DFT results

Within r2SCAN+rVV10, PbThI6 (R-3) is found to have a volume of 44.2 Å³ per atom.
Within r2SCAN+rVV10, MgInCl₃ (No. 62) is found to have a volume of 25.0 Å³ per atom.
CsTlF₂ (No. 11) was studied in r2SCAN+rVV10, where its volume equals 23.5 Å³ per atom.
PaIn3 (Pm-3m) was studied in r2SCAN+rVV10, where its volume equals 24.6 Å³ per atom.
BaMgPd (No. 129) was studied in r²SCAN, where its volume equals 28.6 Å³ per atom.
Within r²SCAN, PaCoSi₃H (No. 107) is found to have a volume of 13.1 Å³ per atom.
Within r2SCAN+rVV10, VMn (No. 221) is found to have a volume of 12.9 Å³ per atom. As measured, VMn (Pm-3m) has a volume of 12.19 Å³/atom (diffraction).
TlIrS₂ (No. 166) was studied in r2SCAN+rVV10, where its volume equals 20.1 Å³ per atom.
Sr₂HI₂ (No. 160) was studied in rev-vdW-DF2, where its volume equals 36.9 Å³ per atom.
Within PBE, CaScSn (No. 139) is found to have a volume of 28.5 Å³ per atom.
NaLuO2 (P-3m1) was studied in PBEsol, where its volume equals 13.4 Å³ per atom.
Within r2SCAN+rVV10, Rb₉I₇ (No. 225) is found to have a volume of 52.8 Å³ per atom.
Within r²SCAN, NaRa₃SbO₆ (No. 63) is found to have a volume of 18.5 Å³ per atom.
Within r²SCAN, Ti₆Ga₂C₅ (No. 164) is found to have a volume of 12.0 Å³ per atom.
SrThSc₂Si₂ (No. 129) was studied in PBEsol, where its volume equals 24.6 Å³ per atom.
Within r²SCAN, Sc₂NF₃ (No. 224) is found to have a volume of 11.2 Å³ per atom.
ZnInIO₆ (No. 150) was studied in HSE06+D3, where its volume equals 11.4 Å³ per atom.
Within r2SCAN+rVV10, PdHfF₈ (No. 12) is found to have a volume of 12.5 Å³ per atom.
Rh₆Sn₅B₂ (No. 189) was studied in r²SCAN, where its volume equals 16.2 Å³ per atom. As measured, it has a volume of 15.92 Å³/atom (diffraction).
AcPtGa (No. 189) was studied in r²SCAN, where its volume equals 23.6 Å³ per atom.
CaMo6S8 (R-3) was studied in r²SCAN, where its volume equals 18.7 Å³ per atom.
LuNiB₄ (No. 65) was studied in r²SCAN, where its volume equals 9.2 Å³ per atom.
Within r²SCAN, PtIn (P63/mmc) is found to have a volume of 20.3 Å³ per atom.
Within r²SCAN, Rb₃Pb₂F₁₁ (No. 139) is found to have a volume of 20.1 Å³ per atom.
TlSe (Fm-3m) was studied in PBE, where its volume equals 28.1 Å³ per atom. Measurements on TlSe (I4/mcm) find a volume of 28.02 Å³/atom (diffraction).
Within r²SCAN, La2CuNbO6 (P21/c) is found to have a volume of 13.7 Å³ per atom.
cuprous hexafluoroantimonate (No. 148) was studied in r²SCAN, where its volume equals 14.9 Å³ per atom.
Within r²SCAN, TiAuAl (P63/mmc) is found to have a volume of 16.4 Å³ per atom.
Within r2SCAN+rVV10, ThTeS (No. 198) is found to have a volume of 31.4 Å³ per atom.
TiNbPd8 (Amm2) was studied in r²SCAN, where its volume equals 15.0 Å³ per atom.
Within r²SCAN, Y₂ScAlO₆ (No. 14) is found to have a volume of 11.2 Å³ per atom.
ZnP₂H₂ (No. 1) was studied in r²SCAN, where its volume equals 15.0 Å³ per atom.